## trigonal Hf3Al2N5 (P3m1, No. 156)
r²SCAN results
volume: 11 Å3/atom

## triclinic Sn2ZnSiO5 (P-1, No. 2)
r2SCAN+rVV10 results
volume: 16 Å3/atom

## orthorhombic ThAl2YO5N (Pmc21, No. 26)
r²SCAN results
volume: 11 Å3/atom

## triclinic La2SbO5 (P-1, No. 2)
r2SCAN+rVV10 results
volume: 16 Å3/atom

## orthorhombic Al3YN4 (Cmc21, No. 36)
r²SCAN results
volume: 11 Å3/atom

## monoclinic WNiCu2O5 (C2, No. 5)
r2SCAN+U results
volume: 13 Å3/atom

## tetragonal PtFe2 (I41/amd, No. 141)
r²SCAN results
volume: 13 Å3/atom

## monoclinic aluminium sulfide (Cc, No. 9)
r²SCAN results
volume: 22 Å3/atom

## trigonal MoInO (P-3, No. 147)
r²SCAN results
volume: 17 Å3/atom

## monoclinic NiCa2P2 (C2/m, No. 12), NM calculation
r2SCAN+rVV10 results
volume: 19 Å3/atom

## triclinic Cu2W5V3 (P-1, No. 2)
r²SCAN results
volume: 14 Å3/atom

## PbIn2S4 (Cmcm)
r²SCAN results
volume: 23 Å3/atom
expt.: PbIn2S4 (Pnma): volume = 22.13 Å³/atom (diffraction)

## Ti4O3N2 (Immm)
r²SCAN results
volume: 10 Å3/atom

## HgBeTe2 (P42/m)
r2SCAN+rVV10 results
volume: 32 Å3/atom

## trigonal Fe2NbC2 (P-3m1, No. 164)
r²SCAN results
volume: 10 Å3/atom

## rhombohedral MoZn4O7 (R3, No. 146)
r²SCAN results
volume: 18 Å3/atom

## YRhSe3 (P-1), no spin
r2SCAN+rVV10 results
volume: 24 Å3/atom

## hexagonal Pd4CoBa (P-6m2, No. 187)
GGA-PBEsol results
volume: 18 Å3/atom

## rhombohedral VCoCuO4 (R3, No. 146)
r2SCAN+U+rVV10 results
volume: 14 Å3/atom

## Cu2Se (P4212)
r2SCAN+rVV10 results
volume: 18 Å3/atom
expt.: Cu2Se (F-43m): volume = 16.60 Å³/atom (diffraction)

## ZrTa2O7 (P21/c)
r2SCAN+rVV10 results
volume: 10 Å3/atom

## Sc2TiMn3Si3 (Amm2)
r²SCAN results
volume: 16 Å3/atom

## Ag5Au3Si2 (Cmcm), no spin
r²SCAN results
volume: 18 Å3/atom

## cubic Pd6NiCa (Fm-3m, No. 225)
r²SCAN results
volume: 15 Å3/atom